Calculated properties

Crystal & Space group & Theory & Remark & Result & expt. \\
\hline
Cu$_2$Nb$_3$O$_{10}$ & P2$_1$/c & DFT-r2SCAN & - & largest atomic magnetic moment 0.87 μ_B; saturation magnetic polarisation J$_s$ 0.21 T; unsigned degree of spin polarisation at E$_F$ 100 %; ferromagnetic stabilization energy relative to the lowest competing magnetic order 6 meV per magnetic atom & - \\
Mn$_2$Fe$_3$Sb$_4$ & P4$_2$/m & DFT-PBEsol & the magnetic order is undecided & largest atomic magnetic moment 2.45 μ_B; saturation magnetic polarisation J$_s$ 0.66 T; unsigned degree of spin polarisation at E$_F$ 0.00 %; ferromagnetic stabilization energy relative to the lowest competing magnetic order 0.0 meV per magnetic atom & - \\
FePd$_2$ & P6$_3$/mmc & DFT-r2SCAN & the magnetic order is undecided & largest atomic magnetic moment 3.29 μ_B; saturation magnetic polarisation J$_s$ 1.04 T; unsigned degree of spin polarisation at E$_F$ 57 %; ferromagnetic stabilization energy relative to the lowest competing magnetic order 1 meV per magnetic atom & - \\
Cs$_3$B$_2$C$_6$ & R$\bar{3}$m & r2SCAN+rVV10 & the magnetic order is undecided & largest atomic magnetic moment 0.03 μ_B; saturation magnetic polarisation J$_s$ 0.02 T; unsigned degree of spin polarisation at E$_F$ 12 % & - \\
Mn$_2$Pd$_3$Pb & P4/nmm & DFT-r2SCAN & - & largest atomic magnetic moment 4.09 μ_B; saturation magnetic polarisation J$_s$ 0.00 T; unsigned degree of spin polarisation at E$_F$ 0.00 %; ferromagnetic stabilization energy relative to the lowest competing magnetic order -194 meV per magnetic atom & - \\
BaCo2F6 & Fm-3m & DFT-HSE06 & - & largest atomic magnetic moment 2.64 μ_B; saturation magnetic polarisation J$_s$ 0.00 T & - \\
Y$_5$Nb$_2$O$_{12}$ & C2/m & DFT-r2SCAN & - & largest atomic magnetic moment 0.18 μ_B; saturation magnetic polarisation J$_s$ 0.00 T; ferromagnetic stabilization energy relative to the lowest competing magnetic order -17 meV per magnetic atom & - \\
V$_2$AsSe & P$\bar{6}$m2 & DFT-r2SCAN & - & largest atomic magnetic moment 1.97 μ_B; saturation magnetic polarisation J$_s$ 0.00 T; ferromagnetic stabilization energy relative to the lowest competing magnetic order -131 meV per magnetic atom & - \\
MnSc8In22TcS48 & R3 & DFT-r2SCAN & the magnetic order is undecided & largest atomic magnetic moment 4.24 μ_B; saturation magnetic polarisation J$_s$ 0.01 T; ferromagnetic stabilization energy relative to the lowest competing magnetic order -46.6 meV per magnetic atom & - \\
Mn$_2$Ga$_2$Se$_5$ & P$\bar{3}$m1 & r2SCAN+rVV10 & - & largest atomic magnetic moment 4.32 μ_B; saturation magnetic polarisation J$_s$ 0.00 T; ferromagnetic stabilization energy relative to the lowest competing magnetic order -46 meV per magnetic atom & - \\
ScUS$_3$ & Cmcm & DFT-r2SCAN & - & largest atomic magnetic moment 2.44 μ_B; saturation magnetic polarisation J$_s$ 0.00 T; ferromagnetic stabilization energy relative to the lowest competing magnetic order -16 meV per magnetic atom & - \\
CuCl$_2$ & Cmc2$_1$ & HSE06+D3 & - & largest atomic magnetic moment 0.64 μ_B; saturation magnetic polarisation J$_s$ 0.00 T; ferromagnetic stabilization energy relative to the lowest competing magnetic order -6 meV per magnetic atom & CuCl2 (monoclinic layered, C2/m): ordered moment 0.5 μB (for Cu, 2 K, neutron powder diffraction) \\
YScSb & P4/nmm & r2SCAN+rVV10 & the magnetic order is undecided & largest atomic magnetic moment 0.29 μ_B; saturation magnetic polarisation J$_s$ 0.05 T; unsigned degree of spin polarisation at E$_F$ 24 %; ferromagnetic stabilization energy relative to the lowest competing magnetic order 1 meV per magnetic atom & - \\
Cu$_4$ScO$_5$ & I4/m & r2SCAN+rVV10 & - & largest atomic magnetic moment 0.52 μ_B; saturation magnetic polarisation J$_s$ 0.36 T; unsigned degree of spin polarisation at E$_F$ 100 %; ferromagnetic stabilization energy relative to the lowest competing magnetic order 13 meV per magnetic atom & - \\
Ag$_3$(SO$_4$)$_4$ & I$\bar{4}$2d & DFT-r2SCAN & the magnetic order is undecided & largest atomic magnetic moment 0.46 μ_B; saturation magnetic polarisation J$_s$ 0.00 T; ferromagnetic stabilization energy relative to the lowest competing magnetic order 0.0 meV per magnetic atom & - \\
Mn$_5$FeCo$_6$ & Cmmm & DFT-r2SCAN & - & largest atomic magnetic moment 3.07 μ_B; saturation magnetic polarisation J$_s$ 2.14 T; unsigned degree of spin polarisation at E$_F$ 83 %; ferromagnetic stabilization energy relative to the lowest competing magnetic order 26 meV per magnetic atom & - \\
Mg$_8$TcSn$_7$Sb$_{16}$ & P$\bar{4}$ & r2SCAN+rVV10 & - & largest atomic magnetic moment 0.71 μ_B; saturation magnetic polarisation J$_s$ 0.00 T; ferromagnetic stabilization energy relative to the lowest competing magnetic order -3 meV per magnetic atom & - \\
Ac$_4$Al$_3$CrO$_{12}$ & Im$\bar{3}$m & DFT-r2SCAN & the magnetic order is undecided & largest atomic magnetic moment 2.36 μ_B; saturation magnetic polarisation J$_s$ 0.15 T; ferromagnetic stabilization energy relative to the lowest competing magnetic order 0.0 meV per magnetic atom & - \\
Ba$_2$BiMgO$_6$ & Fm$\bar{3}$m & r2SCAN+rVV10 & - & largest atomic magnetic moment 0.17 μ_B; saturation magnetic polarisation J$_s$ 0.08 T; unsigned degree of spin polarisation at E$_F$ 100 %; ferromagnetic stabilization energy relative to the lowest competing magnetic order 9 meV per magnetic atom & - \\
K3Ir9In3Sn8 & P-6m2 & r2SCAN+rVV10 & the magnetic order is undecided & largest atomic magnetic moment 0.09 μ_B; saturation magnetic polarisation J$_s$ 0.01 T; unsigned degree of spin polarisation at E$_F$ 3 % & - \\
alpha-quartz-type FePO$_4$ & - & DFT-HSE06 & - & largest atomic magnetic moment 3.88 μ_B; saturation magnetic polarisation J$_s$ 0.00 T; ferromagnetic stabilization energy relative to the lowest competing magnetic order -15 meV per magnetic atom & FePO4 (Pnma): ordered moment 4.15 μB (for Fe, at 2 K, by neutron diffraction, on a powder) \\
FeNi$_2$B & Pnma & DFT-r2SCAN & - & largest atomic magnetic moment 2.76 μ_B; saturation magnetic polarisation J$_s$ 1.01 T; unsigned degree of spin polarisation at E$_F$ 39 %; ferromagnetic stabilization energy relative to the lowest competing magnetic order 34 meV per magnetic atom & - \\
CuMg(OH)4 & C2/c & r2SCAN+U+rVV10 & - & largest atomic magnetic moment 0.70 μ_B; saturation magnetic polarisation J$_s$ 0.00 T; ferromagnetic stabilization energy relative to the lowest competing magnetic order -5 meV per magnetic atom & - \\
Hg$_3$Cd$_8$MoAsTe$_8$Se$_3$ & P1 & r2SCAN+rVV10 & - & largest atomic magnetic moment 1.83 μ_B; saturation magnetic polarisation J$_s$ 0.00 T; ferromagnetic stabilization energy relative to the lowest competing magnetic order -1 meV per magnetic atom & - \\
Ca$_{47}$Sc$_2$Al$_{17}$ & P1 & DFT-r2SCAN & - & largest atomic magnetic moment 0.24 μ_B; saturation magnetic polarisation J$_s$ 0.00 T; unsigned degree of spin polarisation at E$_F$ 0.00 %; ferromagnetic stabilization energy relative to the lowest competing magnetic order -6 meV per magnetic atom & - \\
Ba4Fe4MoO4(SO4)7 & P1 & r2SCAN+U & the magnetic order is undecided & largest atomic magnetic moment 3.50 μ_B; saturation magnetic polarisation J$_s$ 0.00 T; ferromagnetic stabilization energy relative to the lowest competing magnetic order -0.8 meV per magnetic atom & - \\
KBa$_7$Ni$_9$Ru$_3$Zn$_4$GeAs$_{15}$ & Pmm2 & DFT-r2SCAN & - & largest atomic magnetic moment 0.28 μ_B; saturation magnetic polarisation J$_s$ 0.01 T; unsigned degree of spin polarisation at E$_F$ 3 %; ferromagnetic stabilization energy relative to the lowest competing magnetic order 6 meV per magnetic atom & - \\
NbTe2 & P63/mmc & r2SCAN+rVV10 & the magnetic order is undecided & largest atomic magnetic moment 0.62 μ_B; saturation magnetic polarisation J$_s$ 0.12 T; unsigned degree of spin polarisation at E$_F$ 32 %; ferromagnetic stabilization energy relative to the lowest competing magnetic order 1 meV per magnetic atom & - \\
Fe$_2$Sn & R$\bar{3}$m & DFT-r2SCAN & - & largest atomic magnetic moment 2.75 μ_B; saturation magnetic polarisation J$_s$ 1.29 T; unsigned degree of spin polarisation at E$_F$ 8 %; ferromagnetic stabilization energy relative to the lowest competing magnetic order 7 meV per magnetic atom & - \\
rock-salt MnN & Fm-3m & DFT-r2SCAN & - & largest atomic magnetic moment 3.32 μ_B; ferromagnetic stabilization energy relative to the lowest competing magnetic order -123 meV per magnetic atom & MnN (theta-MnN, tetragonally distorted NaCl type, I4/mmm): ordered moment 3.3 μB (for Mn, 300 K, neutron powder diffraction) \\
KRh$_2$GeO$_6$ & P2$_1$/m & DFT-r2SCAN & the magnetic order is undecided & largest atomic magnetic moment 0.32 μ_B; saturation magnetic polarisation J$_s$ 0.00 T; ferromagnetic stabilization energy relative to the lowest competing magnetic order 0.0 meV per magnetic atom & - \\
CsTa₃Si₆N₁₂ & P-62m & DFT-r2SCAN & the magnetic order is undecided & largest atomic magnetic moment 0.06 μ_B; saturation magnetic polarisation J$_s$ 0.02 T; unsigned degree of spin polarisation at E$_F$ 19 %; ferromagnetic stabilization energy relative to the lowest competing magnetic order 2 meV per magnetic atom & - \\